cubic strontium ferrate(IV) (Pm-3m) | BEEF-vdW | average surface energy γ_avg of the Wulff particle: 0.824 J/m^2 | equilibrium crystal shape (ECS) flatness: 1 | elongation of the Wulff polyhedron: 1 | equilibrium morphology sphericity: 0.96 | 5 nm particle formation energy: -1.960 eV/atom
NbAl2 (P63/mmc), (11-22) surface plane | DFT (r2SCAN) | E_vac − E_F: 4.30 eV
Ba2AuBi (Fm-3m) | DFT (r2SCAN) | volume: 36.4 Å^3/atom
Sc7Mo12TcO48 (P1) | DFT (r2SCAN) | ΔE_f: -2.57 eV/atom
MnCoP (Pnma), (210) surface plane | BEEF-vdW, on RPBE's structures | O adsorption energy (BEEF-vdW): 0.05 eV
CaFe4As3 (Pnma) | DFT (r2SCAN) | volume: 16.6 Å^3/atom [experiment: volume = 15.99 Å³/atom (100 K, diffraction)]
Ca4V2O9 (P-3c1) | DFT (r2SCAN) | r2SCAN electronic dielectric constant: 4.39
CaLa8Sc7O24 (P-1), (021) surface plane | DFT (r2SCAN) | E_vac − E_F: 5.84 eV
Ba2TeBr2 (Pnma) | DFT (r2SCAN) | ΔE_f: -2.30 eV/atom
MnCu4In (P63mc), (10-10) surface | RPBE (remark: on (10−10), next to Mn) | DFT-RPBE transition state energy for dissociative chemisorption of H2: 0.39 eV
m-Ni4B3 | RPBE | E_ads(H) from RPBE: -0.21 eV
ZrPd6Zn (P4/mmm), (201) surface plane | DFT (r2SCAN) | H adsorption energy (r2SCAN): -0.79 eV | ΔE_ads(OOH) at the r²SCAN level: 2.156 eV | ΔE(H*) − ΔE(OOH*) computed with r2SCAN: -2.94 eV
MgAlBO4 (Pnma) | hybrid DFT (HSE06) | theoretical E_g (direct): 8.38 eV
Zn2GeSiAs4 (I-4) | hybrid DFT (HSE06) | theoretical bandgap energy: 1.44 eV
ScIn2S4 (Imma) | r²SCAN+rVV10 | ΔE_f: -1.19 eV/atom
quadruple perovskite YCu3Fe4O12 (Im-3), (110) surface plane | RPBE | E_ads(Cl) from RPBE: 0.03 eV
Ag2CdGeTe3Se (Cm) | DFT (r2SCAN) | bulk modulus B: 44 GPa
Zn5TeSe4 (I-4m2) | hybrid DFT (HSE06) | theoretical E_g (direct): 2.07 eV | theoretical E_g^SOC: 1.84 eV
Ba4CaCu2O6(CO3) (Amm2) | r²SCAN+U+rVV10 | shear modulus: 36 GPa | Young's modulus (Y): 94 GPa
CaNi3 (R-3m) | DFT (r2SCAN) | volume: 14.2 Å^3/atom
lead zirconate (PbZrO3) (I4/m) | hybrid DFT (HSE06) | theoretical bandgap energy: 3.46 eV
Sr4SnN4 (P-1) | hybrid DFT (HSE06) | minimum site-exchange energy of two unlike atoms: 2.51 eV
Pd3Se4 (Fd-3m), (210) surface plane | r²SCAN+rVV10 | surface energy per unit area: 0.80 J/m^2
Zr4Zn3 (P6/mmm) | DFT (r2SCAN) | net magnetization: 0.00 Bohr magnetons per atom
Au2PbP2 (Cmcm) | DFT (r2SCAN) | ΔE_f: -0.18 eV/atom
dolomite-type barium titanium borate (R-3) | DFT (r2SCAN) | volume: 12.0 Å^3/atom [experiment: volume = 11.92 Å³/atom (diffraction)]
Lu8Y7AlO16(O2)8 (Cm) | DFT (r2SCAN) | crystallographic density D_x: 7.24 g/cm^3 | formation energy ΔE_cp relative to the most competing phases: 61 meV atom⁻¹ | atomisation energy per atom: 6.43 eV/atom
Hf3ZrN4 (P63/mmc), (10-13) surface | DFT (r2SCAN) | surface energy per unit area: 2.12 J/m^2
wurtzite gallium nitride (P63mc), substitutional Rh impurity at the Ga site | the study of a defect in HSE06 (with r²SCAN's lattice and size correction) | E_C − E_D (HSE06): 1.71 eV | E_A − E_VBM of the defect (HSE06): 2.06 eV | HSE06 ionization energy of the deepest defect level, measured from the nearer band edge: 1.49 eV
CdIn2GeN4 (Pmn21) | r²SCAN+rVV10 | net magnetization: 0.00 Bohr magnetons per atom
AgZnGaTe3 (Cm) | DFT (r2SCAN) | volume: 30.0 Å^3/atom
LaGaSe2 (Pm) | DD-r²SCANH with spin-orbit coupling | DD-r2SCANH minimum direct gap minus fundamental gap: 0.71 eV